Computed values

compound & space group & system & expt. & theory & remark & result \\
\hline
PbTiO$_3$ & P6$_3$/mmc & - & - & PBEsol & doubtful & c-axis lattice parameter 13.72 angstrom \\
KPtS$_6$I & P312 & under biaxial strain of +1.5% in the (10$\bar{1}$0) plane & - & PBEsol & - & c-axis lattice parameter 7.507 angstrom; ρ 3.736 g/cm³; average distance from each atom to its closest neighbor 2.460 angstrom; shortest center-to-vertex distance in the Pt coordination polyhedron 2.345 angstrom; maximum first-shell Pt–neighbour separation r$_{max}$ 2.352 angstrom; strain along the (10$\bar{1}$0) plane normal -1.244 % \\
Au$_2$SrSnO$_4$ & P$\bar{3}$m1 & under biaxial strain of +3.6% in the (10$\bar{1}$0) plane & - & LDA & - & c-axis lattice parameter 12.62 angstrom; ρ 8.239 g/cm³; average distance from each atom to its closest neighbor 2.055 angstrom; shortest center-to-vertex distance in the Sr coordination polyhedron 2.425 angstrom; maximum first-shell Sr–neighbour separation r$_{max}$ 2.434 angstrom; strain along the (10$\bar{1}$0) plane normal -5.424 % \\
C & R$\bar{3}$m & under biaxial strain of +1% in the (0001) plane & - & rev-vdW-DF2 & doubtful & c-axis lattice parameter 20.36 angstrom \\
Pt2Si & P63/mmc & at 12 GPa & - & PBEsol & doubtful & c-axis lattice parameter 5.709 angstrom; maximum first-shell Pt–neighbour separation r$_{max}$ 2.855 angstrom \\
Al$_2$TeSe & R3m & - & - & PBE+D3(BJ) & doubtful & c-axis lattice parameter 24.96 angstrom \\
PbZnO$_2$ & P4mm & - & - & r2SCAN+rVV10 & doubtful & c-axis lattice parameter 4.118 angstrom \\
TaN & P-62m & +0.75% biaxial strain in the (10-10) plane & unstrained TaN (hexagonal, P-62m): density 14.1 g/cm³ (directly measured, not X-ray density); unstrained TaN (ε, hexagonal, P-62m): a = 5.191, c = 2.906 Å & r²SCAN & - & c-axis lattice parameter 2.935 angstrom; ρ 14.04 g/cm³; average distance from each atom to its closest neighbor 2.087 angstrom; shortest center-to-vertex distance in the Ta coordination polyhedron 2.042 angstrom; maximum first-shell Ta–neighbour separation r$_{max}$ 2.181 angstrom; strain along the (10$\bar{1}$0) plane normal -0.505 % \\
InGaSeTe & P-6m2 & +1.2% uniaxial strain along [11-20] & - & PBE+D3(BJ) & - & c-axis lattice parameter 16.63 angstrom; ρ 5.457 g/cm³; average distance from each atom to its closest neighbor 2.647 angstrom; shortest center-to-vertex distance in the Se coordination polyhedron 2.558 angstrom; maximum first-shell Se–neighbour separation r$_{max}$ 2.571 angstrom; average strain perpendicular to the loading direction -0.301 % \\
Zn$_5$S$_3$Te$_2$ & R3m & ε_[11$\bar{2}$0] = -3%, uniaxial & - & PBEsol & - & c-axis lattice parameter 49.25 angstrom; ρ 5.071 g/cm³; average distance from each atom to its closest neighbor 2.388 angstrom; shortest center-to-vertex distance in the Zn coordination polyhedron 2.295 angstrom; maximum first-shell Zn–neighbour separation r$_{max}$ 2.623 angstrom; average strain perpendicular to the loading direction 0.865 % \\
Mg$_4$Zn$_3$O$_7$ & R$\bar{3}$m & ε_[1$\bar{1}$00] = +1.5%, uniaxial & - & r²SCAN & - & c-axis lattice parameter 51.20 angstrom; ρ 5.034 g/cm³; average distance from each atom to its closest neighbor 2.108 angstrom; shortest center-to-vertex distance in the Zn coordination polyhedron 2.124 angstrom; maximum first-shell Zn–neighbour separation r$_{max}$ 2.171 angstrom; average strain perpendicular to the loading direction -0.343 % \\
Li$_9$P$_2$N & R$\bar{3}$m & under biaxial strain of +1.5% in the (10$\bar{1}$0) plane & - & PBEsol & - & c-axis lattice parameter 13.49 angstrom; ρ 1.147 g/cm³; average distance from each atom to its closest neighbor 2.197 angstrom; shortest center-to-vertex distance in the Li coordination polyhedron 1.922 angstrom; maximum first-shell Li–neighbour separation r$_{max}$ 2.677 angstrom; strain along the (10$\bar{1}$0) plane normal -0.340 % \\
SnSiGe$_2$ & P$\bar{4}$m2 & under biaxial strain of +0.75% in the (100) plane & - & PBE & - & c-axis lattice parameter 5.978 angstrom; ρ 4.676 g/cm³; average distance from each atom to its closest neighbor 2.522 angstrom; shortest center-to-vertex distance in the Ge coordination polyhedron 2.476 angstrom; maximum first-shell Ge–neighbour separation r$_{max}$ 2.654 angstrom; strain along the (100) plane normal -0.382 % \\
Ni4GeSi3 & R3 & -1.5% biaxial strain in the (10-10) plane & - & PBE & - & c-axis lattice parameter 7.895 angstrom; ρ 6.874 g/cm³; average distance from each atom to its closest neighbor 2.376 angstrom; shortest center-to-vertex distance in the Ni coordination polyhedron 2.350 angstrom; maximum first-shell Ni–neighbour separation r$_{max}$ 2.913 angstrom; strain along the (10$\bar{1}$0) plane normal 1.758 % \\
InGa2Bi3 & P3m1 & +1.5% biaxial strain in the (10-10) plane & - & PBE & - & c-axis lattice parameter 11.63 angstrom; ρ 6.724 g/cm³; average distance from each atom to its closest neighbor 2.838 angstrom; shortest center-to-vertex distance in the Bi coordination polyhedron 2.815 angstrom; maximum first-shell Bi–neighbour separation r$_{max}$ 2.982 angstrom; strain along the (10$\bar{1}$0) plane normal -1.275 % \\
Ta5N6 & P63/mcm & +0.8% uniaxial strain along [11-20] & unstrained Ta5N6 (P63/mcm): a = 5.176, c = 10.353 Å (diffraction) & PBE & - & c-axis lattice parameter 10.43 angstrom; ρ 13.27 g/cm³; average distance from each atom to its closest neighbor 2.154 angstrom; shortest center-to-vertex distance in the Ta coordination polyhedron 2.139 angstrom; maximum first-shell Ta–neighbour separation r$_{max}$ 2.212 angstrom; average strain perpendicular to the loading direction -0.199 % \\
KLaCd$_2$O$_4$ & P4/mmm & ε_[100] = -0.5%, uniaxial & - & PBEsol & - & c-axis lattice parameter 6.947 angstrom; ρ 6.058 g/cm³; average distance from each atom to its closest neighbor 2.317 angstrom; shortest center-to-vertex distance in the Cd coordination polyhedron 2.162 angstrom; maximum first-shell Cd–neighbour separation r$_{max}$ 2.179 angstrom; average strain perpendicular to the loading direction 0.160 % \\
WMo$_3$Te$_8$ & P$\bar{6}$m2 & ε_[11$\bar{2}$0] = -3%, uniaxial & - & rVV10 & - & c-axis lattice parameter 28.66 angstrom; ρ 7.901 g/cm³; average distance from each atom to its closest neighbor 2.751 angstrom; shortest center-to-vertex distance in the Te coordination polyhedron 2.750 angstrom; maximum first-shell Te–neighbour separation r$_{max}$ 2.776 angstrom; average strain perpendicular to the loading direction 0.652 % \\
Ti$_7$NbC$_4$ & R3m & under biaxial strain of +1.2% in the (10$\bar{1}$0) plane & - & PBE & - & c-axis lattice parameter 15.13 angstrom; ρ 4.803 g/cm³; average distance from each atom to its closest neighbor 2.108 angstrom; shortest center-to-vertex distance in the Ti coordination polyhedron 2.087 angstrom; maximum first-shell Ti–neighbour separation r$_{max}$ 2.130 angstrom; strain along the (10$\bar{1}$0) plane normal -0.884 % \\
NaLiNb$_2$O$_6$ & R3 & under biaxial strain of -2% in the (11$\bar{2}$0) plane & - & PBEsol & - & c-axis lattice parameter 13.54 angstrom; ρ 4.675 g/cm³; average distance from each atom to its closest neighbor 1.945 angstrom; shortest center-to-vertex distance in the Nb coordination polyhedron 1.868 angstrom; maximum first-shell Nb–neighbour separation r$_{max}$ 2.141 angstrom; strain along the (11$\bar{2}$0) plane normal 1.395 % \\
SrLa$_2$Cu$_2$O$_6$ & I4/mmm & ε_[100] = -2%, uniaxial & unstrained SrLa2Cu2O6 (I4/mmm): a = 3.865, c = 19.941 Å & PBEsol & - & c-axis lattice parameter 19.81 angstrom; ρ 6.845 g/cm³; average distance from each atom to its closest neighbor 2.107 angstrom; shortest center-to-vertex distance in the O coordination polyhedron 1.875 angstrom; maximum first-shell O–neighbour separation r$_{max}$ 2.322 angstrom; average strain perpendicular to the loading direction 0.537 % \\
Bi2FeAlO6 & R3 & +0.8% biaxial strain in the (11-20) plane & - & PBE & - & c-axis lattice parameter 13.99 angstrom; ρ 7.951 g/cm³; average distance from each atom to its closest neighbor 2.005 angstrom; shortest center-to-vertex distance in the Fe coordination polyhedron 1.964 angstrom; maximum first-shell Fe–neighbour separation r$_{max}$ 2.232 angstrom; strain along the (11$\bar{2}$0) plane normal -0.526 % \\
NaHF$_2$ & R$\bar{3}$m & - & a = 3.468, c = 13.76 Å (CsCl2I type, 298 K), density 2.14 g/cm³ & PBEsol & - & c-axis lattice parameter 13.76 angstrom; ρ 2.159 g/cm³; average distance from each atom to its closest neighbor 1.435 angstrom \\
alpha-KHF2 & I4/mcm & +1.5% uniaxial strain along [100] & unstrained KHF2 (tetragonal, I4/mcm): a = 5.67, c = 6.81 Å, density 2.37 g/cm³ (298 K) & PBE & - & c-axis lattice parameter 6.894 angstrom; ρ 2.264 g/cm³; average distance from each atom to its closest neighbor 1.564 angstrom; shortest center-to-vertex distance in the H coordination polyhedron 1.153 angstrom; maximum first-shell H–neighbour separation r$_{max}$ 1.153 angstrom; average strain perpendicular to the loading direction -0.429 % \\